{"formula": "Au4Pd4Ge", "sg": "I4/mmm", "xc": "MACE-MPA-0 (machine-learned potential)", "cell volume per atom [A^3/atom]": 17}
{"formula": "K2VI5Br", "sg": "I4mm", "xc": "r2SCAN", "formation energy from the elements [eV/atom]": -1.2}
{"formula": "RbZn4P3", "sg": "R-3m", "xc": "PBEsol", "mass density [g/cm^3]": 4.550, "mean NN distance [Å]": 2.493, "length of lattice vector a [Å]": 4.003, "c-axis lattice parameter [Å]": 34.71, "average nearest-neighbor distance at the 18-coordinate Rb site [Å]": 3.695}
{"formula": "Zr6C", "sg": "P-31m", "xc": "MACE-MPA-0 (machine-learned potential)", "compression modulus [GPa]": 96}
{"formula": "CrMg2AuN", "sg": "P4/mmm", "xc": "HSE06", "remark": "not the ground state; doubtful: it includes the strain energy of another functional's geometry", "formation energy from the elements [eV/atom]": -0.5}
{"formula": "PdFeO2", "sg": "R-3m", "xc": "PET-OMat-S (machine-learned potential)", "elastic modulus C44 [GPa]": 41.95, "Poisson's ratio (Voigt–Reuss–Hill average)": 0.309, "v_L (polycrystal) [km s⁻¹]": 5.896, "transverse acoustic velocity v_T in polycrystalline form [km s⁻¹]": 3.102, "Debye characteristic temperature from elastic data [K]": 450.6}
{"formula": "Ti4Mn3Fe", "sg": "P4/mmm", "case": "biaxially strained by +3% in the (100) plane", "xc": "LAK", "N(E) within ~0.2 eV of E_F [states/eV per atom]": 1.058}
{"formula": "Zn3N2", "sg": "P-3m1", "observed": "Zn3N2 (cubic anti-bixbyite, Ia-3): band gap 1.15 eV (film, optical transmittance and reflectance)", "xc": "HSE06", "remark": "doubtful", "calculated minimum vertical band gap [eV]": 0.722}
{"formula": "Fe3Al2", "sg": "Fdd2", "case": "-2.4% biaxial strain parallel to (010), zero out-of-plane strain", "xc": "PBEsol", "mean NN distance [Å]": 2.413, "minimum first-shell coordination distance d_min of Al [Å]": 2.422, "d_max from Al to its first coordination shell [Å]": 2.966}
{"formula": "AlB2-type TiB2", "sg": "P6/mmm", "xc": "LDA", "N(E) within ~0.2 eV of E_F [states/eV per atom]": 0.127}
{"formula": "Ru6CoNi3", "sg": "P4mm", "case": "biaxially strained by -2.4% in the (001) plane", "xc": "PET-OMat-S (machine-learned potential)", "cell volume per atom [A^3/atom]": 12}
{"formula": "Ta5Cr4", "sg": "I4/mmm", "case": "biaxially strained by -1% in the (110) plane", "xc": "PBEsol", "calculated E_g [eV]": 0.0}
{"formula": "TaV2Ge2", "sg": "P4/mbm", "case": "uniaxially strained by +1% along [100]", "xc": "LDA", "cell volume per atom [A^3/atom]": 14}
{"formula": "Sc4Hf2TlIn", "sg": "P4/mmm", "xc": "PBEsol", "cell volume per atom [A^3/atom]": 22}
{"formula": "Ag9Cu3Sn4", "sg": "Pm", "case": "biaxially strained by -1.5% in the (010) plane", "xc": "r2SCAN", "remark": "doubtful", "strain energy per atom [meV/atom]": 3.515}
{"formula": "ordered YGa0.5Al0.5N2", "sg": "C2/m", "case": "uniaxially strained by -0.5% along [010]", "xc": "PBEsol", "hole effective mass (harmonic mean over directions) [m_e]": 0.521, "strain energy per atom [meV/atom]": 0.158, "uniaxial stress (tension positive) [GPa]": -0.830}
{"formula": "InSb3S2Te4", "sg": "Pm", "xc": "HSE06+D3", "length of lattice vector a [Å]": 7.196, "lattice parameter b [Å]": 4.119, "c-axis lattice parameter [Å]": 10.44, "mass density [g/cm^3]": 5.797, "mean NN distance [Å]": 2.736, "lattice angle β of the conventional cell [degrees]": 102.4}
{"formula": "HfPd4Al3", "sg": "R-3m", "xc": "PET-OMAD-S (machine-learned potential)", "cell volume per atom [A^3/atom]": 15}
{"formula": "NbWMo2", "sg": "Fm-3m", "case": "keeping the NbWCr2 lattice", "xc": "HSE06", "N(E) within ~0.2 eV of E_F [states/eV per atom]": 0.373}
{"formula": "Sr2Pt4AgP3", "sg": "P-4m2", "xc": "PET-MAD-S 1.6 (machine-learned potential)", "elastic modulus C11 [GPa]": 125.1, "elastic modulus C12 [GPa]": 97.27, "elastic modulus C13 [GPa]": 104.1, "elastic modulus C33 [GPa]": 151.4, "elastic modulus C44 [GPa]": -36.27}
{"formula": "ordered Hf1.5Zr3Ti1.5FeSe2", "sg": "P31m", "xc": "MS-B86bl", "N(E) within ~0.4 eV of E_F [states/eV per atom]": 0.764}
{"formula": "TaWCo3Cu", "sg": "R3m", "xc": "LDA", "remark": "doubtful: it includes the strain energy of another functional's geometry", "formation energy from the elements [eV/atom]": 0.0}
{"formula": "Ga3B3As4Sb2", "sg": "P3m1", "xc": "PBEsol", "formation energy from the elements [eV/atom]": 0.1}
{"formula": "W2N3Br3", "sg": "Pm", "xc": "rVV10", "N(E) within ~0.2 eV of E_F [states/eV per atom]": 0.389}
{"formula": "Ti3NbC2N2", "sg": "R-3m", "case": "at p = 9 GPa", "xc": "PBEsol", "cell volume per atom [A^3/atom]": 10}
{"formula": "CCl3F3Si", "sg": "C2/m", "case": "at 1 GPa", "observed": "CCl3F3Si (C2/m) at ambient pressure: volume 21.24 Å³/atom (diffraction)", "xc": "r2SCAN+D4", "cell volume per atom [A^3/atom]": 19}
{"formula": "Ag3Ni4Si", "sg": "P4/mmm", "case": "at p = 9 GPa", "xc": "PET-OMat-S (machine-learned potential)", "cell volume per atom [A^3/atom]": 13}
{"formula": "Ga3Al3As2Sb4", "sg": "P3m1", "case": "biaxially strained by -2.4% in the (10-10) plane", "xc": "PBEsol", "cell volume per atom [A^3/atom]": 26}
{"formula": "LaY3Ge2Mo2O16", "sg": "C2", "case": "biaxially strained by +1.5% in the (010) plane", "xc": "HSE06", "calculated minimum vertical band gap [eV]": 3.728}
{"formula": "SnCu2Zn3O6", "sg": "P31m", "xc": "HSE06", "cell volume per atom [A^3/atom]": 13}
{"formula": "tetragonal scheelite BiVO4", "case": "biaxially strained by +1.6% in the (001) plane", "xc": "DSH", "calculated minimum vertical band gap [eV]": 4.160}
{"formula": "TaPt3", "sg": "Pm-3m", "case": "biaxially strained by +2% in the (110) plane", "observed": "unstrained TaPt3 (Pmmn): volume 15.39 Å³/atom (diffraction)", "xc": "EAM (force field)", "cell volume per atom [A^3/atom]": 16}